Computed values

| crystal | space group | case | functional | remark | result | experimental value |
|---|---|---|---|---|---|---|
| In3Ga2P2Bi3 | R3m | - | GGA-PBEsol | - | average volume per atom 30 Å^3/atom | - |
| Ag2TlFeS4 | I-4 | - | GGA-PBEsol | - | N(E) within ~0.2 eV of EF 0.489 states/eV per atom; degree of spin polarisation around EF 11.25 %; highest spin magnetic moment among all atomic sites 2.977 μB | - |
| Zr2CrAg | P4/mmm | - | MACE-MPA-0 (machine-learned potential) | doubtful: it relaxed to a cell whose proportions differ from the given one's by over 8% | compression modulus 91 GPa | - |
| MnPd4Ag | P-1 | - | HSE12s | - | N(E) within ~0.4 eV of EF 0.316 states/eV per atom; highest spin magnetic moment among all atomic sites 4.585 μB | - |
| C15 PuPt2 | - | - | GGA-PBEsol | - | volumetric mass density 19.19 g/cm3; average nearest-neighbour interatomic distance 2.842 angstrom; unit-cell edge length a 7.601 angstrom; average distance from the Pt site to its 6 nearest neighbors 2.687 angstrom | a = 7.652 Å (cubic Laves phase (MgCu2 type)) |
| MoO3-II | - | - | M08-SO | - | theoretical band-gap energy 6.4 eV | MoO3 (α): band gap = 3.0 eV (approximate, reported values vary from 2.7 to 3.2 eV) |
| MgSc2S4 | Fd-3m | -1.5% uniaxial strain along [001] | GLLB-SC | - | theoretical band-gap energy 3.3 eV | unstrained MgSc2S4 (Fd-3m): band gap = 3.0 eV (powder, 300 K, optical) |
| Cs2SnF6 | Fm-3m | - | HSE06@PBE | - | theoretical direct band gap 8.062 eV | - |
| NbZrCoSi2 | C2/m | - | r²SCAN | - | average volume per atom 15 Å^3/atom | - |
| CaNbVO6 | P-1 | ordering with P-1 symmetry, 33% of pairs unlike | r²SCAN | - | median ħω of optical transitions 6.886 eV; E − E(Cm ordering) -8.896 meV per atom | - |
| Rh2In2Sn | P-3m1 | - | HISS | - | wavenumber of the lowest-lying optical phonon at the Brillouin zone centre (negative if imaginary) 117.3 1/cm | - |
| Ir3Pd5 | P4/mmm | - | r²SCAN | - | average volume per atom 15 Å^3/atom | - |
| Mg6Si2NF | Fm-3m | under biaxial strain of -1.6% in the (111) plane | HSE06 | - | theoretical band-gap energy 0.0 eV | - |
| BaPb6 | Cmcm | - | r²SCAN | - | volumetric mass density 8.781 g/cm3; average nearest-neighbour interatomic distance 3.209 angstrom; unit-cell edge length a 5.157 angstrom; unit-cell edge length b 16.65 angstrom; lattice parameter c 12.16 angstrom; average distance from the Pb site to its 4 nearest neighbors 3.205 angstrom | - |
| C2H7ClN4O4Te | P-1 | - | rVV10 | - | wavenumber of the lowest-lying optical phonon at the Brillouin zone centre (negative if imaginary) 32.30 1/cm | - |
| Y2ScBiS6 | C2/m | constrained to the Y2LuScS6 lattice | GGA-PBEsol | - | average nearest-neighbour interatomic distance 2.602 angstrom; average distance from the Bi site to its 6 nearest neighbors 2.720 angstrom | - |
| TaS2 | Fmm2 | Cmm2 starting geometry | HSEsol | - | theoretical band-gap energy 0.0 eV | - |
| SnZnSeTe | P2_1/m | - | LDA | - | theoretical direct band gap 0.743 eV | - |
| CdAu5P | P4/mmm | - | r²SCAN | without LO-TO splitting | maximum zone-center phonon frequency (no LO-TO splitting) 186 1/cm | - |
| BaCeFe2O6 | P4/mmm | - | GGA-PBEsol | doubtful | N(E) within ~0.2 eV of EF 0.936 states/eV per atom; degree of spin polarisation around EF -78.35 %; highest spin magnetic moment among all atomic sites 2.302 μB | - |
| Ba2BiVN4 | P4mm | - | WC | doubtful: it includes the strain energy of another functional's geometry | formation energy per atom -0.5 eV atom⁻¹ | - |
| La2Pd3CuAl4 | P-4m2 | - | PET-OMAD-S (machine-learned potential) | - | elastic constant C44 16.56 GPa; Poisson's ratio νH in the Hill approximation 0.460; polycrystalline P-wave velocity 3.955 km/s; transverse elastic wave velocity in the polycrystal 1.082 km/s; Debye temperature (elastic) 137.6 K | - |
| BaAgPbGa2 | Imm2 | - | SevenNet-l3i5 (machine-learned potential) | without LO-TO splitting | maximum zone-center phonon frequency (no LO-TO splitting) 175 1/cm | - |
| MgCuO2 | I4mm | - | vdW-DF3-opt2 | - | average volume per atom 13 Å^3/atom | - |